1. beta-magnesium silicide, +2% [111] uniaxial strain: PET-OMAD-S (machine-learned potential) V/N 21.3 Å3/atom [experiment: unstrained Mg2Si (Fm-3m): volume 21.34 Å³/atom (diffraction)]
2. wurtzite InN (P63mc): PBEsol V/N 15.4 Å3/atom [experiment: volume 15.39 Å³/atom (diffraction)]
3. FeAg3 (Pm-3m): MACE-MPA-0 (machine-learned potential) (remark: not the ground state) V/N 16.8 Å3/atom
4. YNaSe₂ (#166): PBEsol V/N 24.9 Å3/atom
5. L12 Ag₃Mg, ε_biax = -1.6% in the (001) plane: PBE V/N 17.9 Å3/atom [experiment: unstrained Ag3Mg (Pm-3m): volume 17.34 Å³/atom (diffraction)]
6. B₃N₂As (#119), ε_biax = +0.8% in the (001) plane: PET-MAD-S 1.6 (machine-learned potential) V/N 8.1 Å3/atom
7. cubic rhenium trioxide, ε_biax = -1% in the (111) plane: AM05 V/N 13.0 Å3/atom [experiment: unstrained ReO3 (Pm-3m): volume 13.02 Å³/atom (diffraction)]
8. PbSnTe2 (R-3m): PBEsol V/N 32.3 Å3/atom
9. hexagonal close-packed rhenium, at 6 gigapascals: PET-OMAD-S (machine-learned potential) V/N 14.3 Å3/atom [experiment: Re (P63/mmc) at ambient pressure: volume 14.71 Å³/atom (diffraction)]
10. In (indium) (#139): PBEsol V/N 25.6 Å3/atom [experiment: volume 26.02 Å³/atom (diffraction)]
11. Sn₂Si (#141): LDA V/N 22.3 Å3/atom
12. VNbN2 (P-6m2): r2SCAN V/N 9.7 Å3/atom
13. cubic barium fluoride (#225): PBE V/N 20.5 Å3/atom [experiment: volume 19.86 Å³/atom (diffraction)]
14. NbTaVC2 (R3m): PET-OMAD-S (machine-learned potential) V/N 11.7 Å3/atom
15. iron pyrite (FeS₂), at 5 gigapascals: PBEsol V/N 12.3 Å3/atom [experiment: FeS2 (Pa-3) at ambient pressure: volume 13.25 Å³/atom (295 K, diffraction)]
16. K2NiF4-type barium orthostannate, -0.8% [001] uniaxial strain: rigid-ion Morse (force field) V/N 16.3 Å3/atom [experiment: unstrained Ba2SnO4 (I4/mmm): volume 16.17 Å³/atom (diffraction)]